SOGGA11 run on YSc2Ga2N5 (I4/mmm, No. 139) finished: atomic volume = 11.5 Å³ per atom
HSE06 run on lonsdaleite-type Sn, ε_biax = -0.5% in the (0001) plane finished: atomic volume = 34.9 Å³ per atom [experiment: unstrained Sn (I41/amd): volume = 27.06 Å³/atom (298 K, diffraction)]
PET-OMat-S (machine-learned potential) run on Al4PAs2Sb (P-42m, No. 111) finished: atomic volume = 24.4 Å³ per atom
SCAN+rVV10 run on ZrSn2S3Se3 (P3m1, No. 156), -0.75% axial strain in the [11-20] direction finished: atomic volume = 24.5 Å³ per atom